Simulation summary

1. AgPbSeF in No. 129, -0.5% biaxial strain parallel to (001): N12 volume 19.7 Å^3/atom
2. kotulskite (PdTe): optB88-vdW volume 23.0 Å^3/atom; vs observed: volume = 21.17 Å³/atom (diffraction)
3. W in Pm-3n, +1.5% biaxial strain in the (001) plane: spline MEAM (force field) volume 16.2 Å^3/atom; vs observed: unstrained W (Pm-3n): volume = 16.42 Å³/atom (diffraction)
4. HfRuCoP2 in No. 119: MS1 volume 13.3 Å^3/atom
5. η-AuSn4 in No. 68: r2SCAN volume 25.5 Å^3/atom; vs observed: AuSn4 (Aea2): volume = 24.84 Å³/atom (diffraction)
6. LuSc3S4F4 in I4mm, +0.75% biaxial strain in the (110) plane: SevenNet-0+D3(BJ) (machine-learned potential) volume 14.2 Å^3/atom
7. CaCu2SiS4 in No. 121: PBEsol volume 19.1 Å^3/atom
8. ordered Sn0.5Ge2.5N4 in No. 6: PBEsol volume 13.0 Å^3/atom
9. Bi2Se2IBr in Pm: LDA volume 31.8 Å^3/atom
10. YGe2TaO8 in I-4m2: MACE-MPA-0 (machine-learned potential) volume 12.3 Å^3/atom
11. Na2ThSb2 in No. 164: LDA volume 30.0 Å^3/atom
12. MgZn5Te6 in No. 156: PBEsol volume 28.8 Å^3/atom
13. wurtzite InSb in No. 186, -1.5% biaxial strain parallel to (0001): HSE06 volume 34.2 Å^3/atom; vs observed: unstrained InSb (F-43m): volume = 34.12 Å³/atom (diffraction)
14. SmOBr in No. 129: HSE06 (remark: doubtful: it relaxed to a cell whose proportions differ from the given one's by over 8%) volume 23.1 Å^3/atom; vs observed: volume = 20.50 Å³/atom (diffraction)
15. Mg2CdZnSe3S in No. 38: HSE06 volume 25.2 Å^3/atom
16. Ag3BiSe4 in No. 12: GAM volume 26.8 Å^3/atom
17. RbPbSbBr6 in P312: PBEsol volume 39.9 Å^3/atom
18. TiIrSi in No. 189: r2SCAN volume 14.4 Å^3/atom
19. ordered CdS0.5Te0.5 in No. 160: Stillinger-Weber (force field) volume 29.1 Å^3/atom
20. Cs2MoOF5 in No. 107: r2SCAN volume 21.1 Å^3/atom
21. MgScNS in No. 123: LAK volume 14.6 Å^3/atom
22. Ca2OSe in I-42d: r2SCAN volume 21.8 Å^3/atom
23. fluorite CeO2, -3% biaxial strain parallel to (110): SevenNet-l3i5 (machine-learned potential) volume 13.2 Å^3/atom; vs observed: unstrained CeO2 (Fm-3m): volume = 13.18 Å³/atom (298 K, diffraction)
24. paraguanajuatite (Bi2Se3), -4.5% [0001] uniaxial strain: HSE06+D3(BJ) volume 26.7 Å^3/atom; vs observed: unstrained Bi2Se3 (R-3m): volume = 28.38 Å³/atom (diffraction)